Q: What does r2SCAN give for vanadium-site W in monoclinic Ti4VGe3 (C2/c) (1-in-4 replacement)?
A: The lattice parameter along the a axis is 11.11 angstrom, the b-axis lattice constant is 9.912 angstrom, the c-axis lattice parameter is 5.026 angstrom, the doped-site bond distance d_avg, averaged over the 6 nearest neighbours is 2.574 angstrom and the volume change per atom is 0.496 %.

Q: What does HSE06 give for the (110) surface plane of orthorhombic SrWO4 (strontium tungstate) (Cmc21) (3.7 Å thick film)?
A: The EA is 1.3 eV.

Q: What does PBEsol give for the (10-11) surface of Zr2N2Se (P63/mmc) (12.2 Å film)?
A: The EA is 4.5 eV.

Q: What does PBEsol give for a neutral Pb vacancy defect in monoclinic PbSeO4 (lead selenate) (P21/c) (24-atom supercell, referenced to the pure elements)?
A: The formation energy E_f is 6.2 eV.

Q: What does r2SCAN give for a neutral Ca vacancy defect in trigonal BaCaZn2Ge2 (P-3m1) (24-atom supercell, referenced to the pure elements)?
A: The formation energy E_f is 3.5 eV.

Q: What does HSE06 give for a neutral Al antisite on the Pt site in rhombohedral YPt2Al (R-3m) (periodic cell with 32 atoms)?
A: The density of states within about 0.4 eV of the Fermi energy is 0.385 states/eV per atom.

Task: estimate the PBEsol result for Co (Fm-3m).
Answer: density of states within about 0.2 eV of the Fermi energy 1.148 states/eV per atom, average vF 3.727 10⁵ m/s, spin polarisation in the vicinity of the Fermi level -73.56 %, highest spin moment of any atom 1.586 μB, magneto-crystalline anisotropy energy per atom (positive values indicate an easy axis) 0.000 meV per atom and Ku 0.000 MJ/m³
As measured, it has a magnetic anisotropy constant of -0.12 MJ/m³ (fcc, bulk, cubic fourth-order constant). As measured, Co (cubic close-packed (fcc), nanocrystalline, Fm-3m) has an ordered moment of 1.8 μB (film, 21.6 nm, for Co, 300 K, SQUID magnetometry).

Q: What does r²SCAN+rVV10 give for In-site Y in thortveitite-type indium germanate (1-in-6 replacement)?
A: The substitution energy E_sub is -5.6 eV.

Q: What does optPBE-vdW give for the tetragonal Ta3Ge2(100) surface (P4/mbm) (6.8 Å thick film) (remark: doubtful: it includes the strain energy of another functional's geometry)?
A: The specific surface energy is 2.1 J m⁻².

Q: What does HSE06 give for a neutral native O interstitial in monoclinic Sr2HfPtO6 (C2/m) (periodic cell with 30 atoms)?
A: The largest host-atom relaxation distance is 0.385 angstrom.

Q: What does HISS give for wurtzite cadmium telluride (P63mc)?
A: The calculated widest gap in the density of states around EF is 1.938 eV and the calculated energy separation between the highest filled and lowest empty states is 1.938 eV.
Experiment gives CdTe (P63mc) a band gap of 1.47 eV (film, UV-Vis absorption).

Task: estimate the HSE06 result for a neutral Ir antisite on the Mn site in tetragonal Hf3MnIr2 (P4/mmm) (periodic cell with 24 atoms).
Answer: density of states within about 0.4 eV of the Fermi energy 0.406 states/eV per atom

Q: What does PBEsol give for Si-site Ga in tetragonal FeSi2 (iron disilicide) (P4/mmm) (1-in-16 replacement)?
A: The density of states within about 0.4 eV of the Fermi energy is 0.353 states/eV per atom.

Q: What does PET-MAD-S 1.6 (machine-learned potential) give for Ti4Nb4Zn (I4/mmm)?
A: The heat of formation is -0.1 eV/atom.

Task: estimate the r2SCAN result for the hexagonal NbPtCu(11-20) surface (P-6m2) (8.6 Å thick film).
Answer: calculated VBM–CBM gap 0.0 eV

Task: estimate the r2SCAN result for a neutral O interstitial in Nb2MoGa2 (P4/mbm) (30-atom cell, from the pure elements).
Answer: formation energy E_f -2.4 eV